Calculated properties

LAK predicts that SSnTe (space group F-43m) (remark: doubtful: it includes the strain energy of another functional's geometry) has a formation energy per atom of -0.24 eV atom⁻¹.

hybrid DFT (HSE06) gives CdPSb (space group C2) an atomic volume of 26.9 A^3/atom.

DFT (LDA) predicts that MgPb2S2Se (space group Immm) has a calculated electronic band gap of 0.25 eV.

MACE-MPA-0 (machine-learned potential) predicts that GaIn2NSb2 (space group P3m1) (remark: without LO-TO splitting) has a highest optical phonon frequency at Γ of 519 1/cm.

DFT (r2SCAN) predicts that AlPt2SrZn (space group I-4m2) has a basal-plane ρ_e-ph at 300 K of 10.91 μΩ cm, a ρ_c (phonon-limited, 300 K) of 12.18 μΩ cm, a dimensionless electron–phonon coupling λ_el-ph of 0.320 and an electron mean free path at 300 K of 12.30 nm.

TASK gives As2Ga5P2Sb (space group R3m) a calculated electronic band gap of 0.65 eV.

DFT (r2SCAN) predicts that AgAlO2 (space group P63/mmc) has a calculated direct band gap of 3.014 eV.

PBEsol+D3 gives ClPSe (space group P3m1) a bulk modulus B of 39 GPa.

DFT (r2SCAN) gives Al3PSb2 (space group I-4m2) ((110) plane strained biaxially by -0.5%) an E_strain of 0.415 meV per atom and a mean in-plane stress σ_∥ (positive = tensile) of -0.518 GPa.

DFT (r2SCAN) gives AlRuSc2 (space group Fm-3m) an electrical resistivity at 300 K of 19.5 μΩ cm.

DFT (r2SCAN) predicts that BGa3P4 (space group P-4m2) has a lowest zone-center optical phonon frequency (negative if imaginary) of 95.14 1/cm.

BLYP gives Co2NiRuSi8 (space group P4/mmm) (+3% (001) biaxial strain, out-of-plane dimension fixed) a DOS near E_F (about ±0.4 eV) of 0.417 states/eV per atom.

SOGGA predicts that Cs3NaS (space group Pm-3m) has a formation energy per atom of -0.52 eV atom⁻¹.

DFT (r2SCAN) gives InMn (space group P6/mmm) (uniaxial [11-20] strain of +1%) a lowest zone-center optical phonon frequency (negative if imaginary) of 54.94 1/cm.

DFT (r2SCAN) gives CuLaY (space group Cmcm) (remark: without LO-TO splitting) a highest optical phonon frequency at Γ of 139 1/cm.

DFT (PBEsol) gives AgAlS4Sn (space group I-4) a formation energy per atom of -0.59 eV atom⁻¹.

SevenNet-l3i5+D3(BJ) (machine-learned potential) gives RbScZnBr4Cl2 (space group C2) a formation energy per atom of -1.74 eV atom⁻¹.

AM05 gives Al2Nb3 (space group P4/mbm) a DOS near E_F (about ±0.2 eV) of 0.398 states/eV per atom.

PET-OMat-S (machine-learned potential) predicts that GeSi2W6 (space group P-62m) has a lowest zone-center optical phonon frequency (negative if imaginary) of 41.26 1/cm.

DFT (PBEsol) predicts that Cl5CrLi2O (space group Cm) has a maximum site-projected spin moment of 0.792 Bohr magnetons.

N12 predicts that C2GeSi3 (space group I-4m2) has a DOS near E_F (about ±0.2 eV) of 0.181 states/eV per atom.

DFT (PBEsol) predicts that MnSb2 (space group I4/mcm) has an elastic stiffness c13 of 43.76 GPa, an elastic stiffness c33 of 141.8 GPa, an elastic stiffness c44 of 16.78 GPa, a highest Γ-point phonon frequency of the simulation cell of 199.4 1/cm, a maximum site-projected spin moment of 2.789 Bohr magnetons and a VRH Poisson's ratio of 0.306. Measurements on MnSb2 (Pnnm) find an ordered moment of 2.7 μB (for Mn, 4 K, powder neutron diffraction).

r2SCAN+D3(BJ)-ATM predicts that Cu2PS4 (space group I-42m) has an atomic volume of 18.9 A^3/atom.

TASK predicts that akimotoite (MgSiO3) (space group R-3) (-0.75% uniaxial strain along [1-100]) has a calculated electronic band gap of 8.87 eV. Experiment gives unstrained MgSiO3 (enstatite, Pbca) a band gap of 8.8 eV (300 K, normal-incidence specular reflectance).